First-principles data

r2SCAN gives Ni2GeSi in Pmc21 (+0.8% uniaxial strain along [100]) a unit-cell edge length a of 3.405 Å, a b of 5.683 Å, a lattice parameter c of 5.215 Å, a calculated density of 7.178 g/cm³, a mean nearest-neighbor separation of 2.292 Å and a d_min(Ni–first shell) of 2.268 Å.

Measurements on In8RhU2 (P4/mmm) find a = 4.606, c = 11.991 Å (tetragonal Ho2CoGa8-type, single crystal X-ray diffraction). PBEsol gives In8RhU2 in P4/mmm, #123 (remark: not the ground state) a unit-cell edge length a of 4.587 Å, a lattice parameter c of 11.91 Å, a calculated density of 9.926 g/cm³ and a mean nearest-neighbor separation of 2.984 Å.

PBE+U gives AuGd2As3 in Pnma, #62 a unit-cell edge length a of 8.076 Å, a b of 4.210 Å and a lattice parameter c of 16.27 Å.

r2SCAN predicts that MgGaInO4 in R3m, #160 ((0001) biaxial strain, ε = +1.6%) has a unit-cell edge length a of 3.396 Å, a lattice parameter c of 24.92 Å, a calculated density of 5.460 g/cm³, a mean nearest-neighbor separation of 1.988 Å, a d_min(O–first shell) of 1.913 Å and a d_max from O to its first coordination shell of 2.202 Å.

r2SCAN predicts that Sn2NiCuAg4 in Pm, #6 (-0.5% axial strain in the [100] direction) has a unit-cell edge length a of 5.212 Å, a b of 4.532 Å, a lattice parameter c of 5.793 Å, a calculated density of 9.620 g/cm³, a mean nearest-neighbor separation of 2.695 Å and a d_min(Cu–first shell) of 2.662 Å.

r2SCAN gives InAuPd4 in C2/m, #12 a unit-cell edge length a of 8.931 Å, a b of 3.950 Å, a lattice parameter c of 5.773 Å, a calculated density of 12.67 g/cm³, a mean nearest-neighbor separation of 2.816 Å and a β angle of the conventional unit cell of 108.4 degrees.

PBEsol gives NiRh2Sr2 in Immm, #71 a unit-cell edge length a of 4.363 Å, a b of 5.112 Å, a lattice parameter c of 9.420 Å, a calculated density of 6.950 g/cm³ and a mean nearest-neighbor separation of 2.767 Å.

PBEsol gives AlMn3B4 in Pmmm, #47 a unit-cell edge length a of 2.796 Å, a b of 2.917 Å, a lattice parameter c of 8.104 Å, a calculated density of 5.905 g/cm³ and a mean nearest-neighbor separation of 1.952 Å.

r²SCAN+D3(BJ) predicts that ScICl in P1, #1 ((001) biaxial strain, ε = -0.75%) has a unit-cell edge length a of 7.426 Å, a b of 7.534 Å, a lattice parameter c of 7.841 Å, a calculated density of 3.963 g/cm³, a mean nearest-neighbor separation of 2.683 Å and a d_min(Cl–first shell) of 2.542 Å.

PBEsol gives Zn2KCsAs2 in P-3m1, #164 a unit-cell edge length a of 4.213 Å, a lattice parameter c of 10.87 Å, a calculated density of 4.498 g/cm³ and a mean nearest-neighbor separation of 2.835 Å.

r2SCAN predicts that MgIr2Sn2 in P-3m1 has a unit-cell edge length a of 4.472 Å, a lattice parameter c of 5.428 Å, a calculated density of 11.41 g/cm³, a mean nearest-neighbor separation of 2.688 Å and a closest interatomic contact involving iridium of 2.673 Å.

r2SCAN gives AgCu4NiSn2 in Pm (+2% biaxial strain in the (010) plane) a unit-cell edge length a of 5.597 Å, a b of 4.258 Å, a lattice parameter c of 5.642 Å, a calculated density of 9.152 g/cm³, a mean nearest-neighbor separation of 2.602 Å and a d_min(Ag–first shell) of 2.648 Å.